Simulation summary

Calculations on Ga3AlN4 (space group Cm) with HSE06@PBE yield a calculated smallest direct gap of 3.479 eV. When Ga3AlN4 (alloy, P63mc) is measured, the band gap is 3.95 eV (film, 106 nm, 300 K, spectroscopic ellipsometry). With mBJ, we obtain for LiAsF6 (space group No. 148) (sheared by +1.12% between the [11-20] and [1-100] axes) a calculated band gap of 8.01 eV. With GGA-PBEsol, we obtain for ordered ZnS0.4Se0.4Te0.2 (space group No. 160) (+1.6% equibiaxial strain in (0001)) a volume of 22.7 Å³/atom. Calculations on MgZnO2 (space group Pm) (+0.75% shear strain between [001] and [010]) with GGA-PBEsol yield a lowest optical phonon at the zone centre (negative if imaginary) of 81.67 cm⁻¹, a mean electronic relative permittivity of 3.875 and a long-wavelength refractive index (mean over directions) of 1.968. With PET-OMAD-S (machine-learned potential), we obtain for Sr2SnTiO6 (strontium tin titanium oxide) (space group No. 123) (P = 3 GPa) a volume of 12.4 Å³/atom. With LAK, we obtain for HfTi6N7 (space group I4/mmm) a density of states within about 0.4 eV of the Fermi level of 0.406 states/eV per atom. With GGA-PBE, we obtain for ordered In0.5Ga0.5P0.5As0.5 (space group No. 156) (remark: without LO-TO splitting) a highest zone-center phonon of 323 cm-1. Calculations on GeSiN2O (space group No. 9) (P = 2 GPa) with AM05 yield a calculated smallest direct gap of 3.781 eV. Calculations on SiO2 (space group No. 46) (+1.6% equibiaxial strain in (001)) with GGA-PBEsol yield an electron effective mass of 0.61 m_e. Experimentally, SiO2 (amorphous) has an electron mass of 0.5 m_e (film, tunnelling effective mass, thermally grown thin oxide, Fowler-Nordheim tunnelling). Calculations on CsCeO2 (cesium cerium oxide) (space group No. 123) (uniaxially strained by +1% along [001]) with PET-OMat-S (machine-learned potential) yield a volume of 23.8 Å³/atom. With PET-MAD-S 1.6 (machine-learned potential), we obtain for TaVSi4 (tantalum vanadium silicide) (space group No. 3) (+3% equibiaxial strain in (001)) a volume of 14.0 Å³/atom. With MACE-MPA-0 (machine-learned potential), we obtain for Hf2TiO6 (hafnium titanium oxide) (space group No. 164) a volume of 10.4 Å³/atom. Calculations on InSc3O6 (indium scandium oxide) (space group No. 146) with GGA-PBEsol yield an electron effective mass of 0.57 m_e. With LDA, we obtain for Ti2N (titanium nitride) (space group No. 141) (in the Mo2N lattice) a density of states within about 0.2 eV of the Fermi level of 0.596 states/eV per atom. With LDA, we obtain for ordered Ta1.5Nb0.5O5 (space group No. 6) (+2.4% equibiaxial strain in (001)) a lattice constant a of 5.757 Å, a lattice constant b of 3.606 Å, a lattice constant c of 11.72 Å, a density of 5.430 g/cm³, a mean distance to the nearest neighbour of 1.848 Å and a shortest distance from Ta to its first shell of neighbours of 1.801 Å. With rigid-ion Morse (force field), we obtain for layered alpha-LiAlO2 (+1% equibiaxial strain in (11-20)) a volume of 8.1 Å³/atom. When unstrained LiAlO2 (P41212) is measured, the volume is 10.43 Å³/atom (345 K, diffraction). With PET-OMat-S (machine-learned potential), we obtain for TiSi2C3 (space group I-4m2) (+2% biaxial strain in the (001) plane) a volume of 11.7 Å³/atom. Calculations on SnSrZr2O6 (tin strontium zirconium oxide) (space group No. 65) with r²SCAN yield a formation energy of -3.10 eV/atom. Calculations on ZrHfCN (space group No. 160) with GGA-PBE (remark: doubtful: it includes the strain energy of another functional's geometry) yield a formation energy of -1.52 eV/atom. With LDA, we obtain for ordered AlP0.4As0.6 (space group No. 8) a hole mass (harmonic mean over directions) of 0.285 m_e. With MACE-MPA-0 (machine-learned potential), we obtain for Ru2MoSi6 (ruthenium molybdenum silicide) (space group No. 139) an elastic constant C44 of 96.46 GPa, a Poisson's ratio (Hill average) of 0.310, a longitudinal speed of sound in a polycrystal of 6.858 km/s, a transverse speed of sound in a polycrystal of 3.600 km/s and an elastic Debye temperature of 507.7 K. Calculations on intermetallic Fe2CoNi (space group No. 38) with MACE-MPA-0 (machine-learned potential) (remark: doubtful: it relaxed to a cell whose proportions differ from the given one's by over 8%) yield a shear modulus (Hill average) of 54.62 GPa and a Young's modulus (Hill average) of 146.1 GPa. With PET-OMAD-S (machine-learned potential), we obtain for Ge3Si (space group R3m) (-1% biaxial strain in the (10-10) plane) a volume of 21.7 Å³/atom. Calculations on HfPtSi (hafnium platinum silicide) (space group No. 216) with GGA-PBEsol yield a calculated band gap of 1.30 eV. Calculations on a freestanding sheet of MoS2 (molybdenum sulfide) (+1% uniaxial strain along the shortest lattice vector) with LDA yield an ionization potential of 6.13 eV. With optB86b-vdW, we obtain for YCu (space group Pm-3m) a volume of 20.5 Å³/atom. Calculations on KNbO3 (potassium niobium oxide) (space group No. 38) (uniaxially strained by +2% along [100]) with GGA-PBE yield a longest distance from O to its first shell of neighbours of 2.041 Å and a mean transverse strain of -0.756 %. With LDA, we obtain for ordered MgS0.25Se0.25Te0.5 (space group No. 111) a calculated smallest direct gap of 1.772 eV. With GGA-PBE, we obtain for ordered SnCd0.5Zn0.5O2 (space group No. 123) a volume of 14.5 Å³/atom. With rSCAN, we obtain for LiGaNb2O6 (lithium gallium niobium oxide) (space group No. 25) (P = 8 GPa) a density of states within about 0.2 eV of the Fermi level of 0.398 states/eV per atom. Calculations on Pb3Se2Te (space group No. 15) with LAK (remark: doubtful: it includes the strain energy of another functional's geometry) yield an energy relative to the C2/m order of 3.176 meV/atom. Calculations on a freestanding sheet of VReS4 (vanadium rhenium sulfide) (ε_biax = +1% in plane) with r²SCAN yield an electron affinity of 4.75 eV.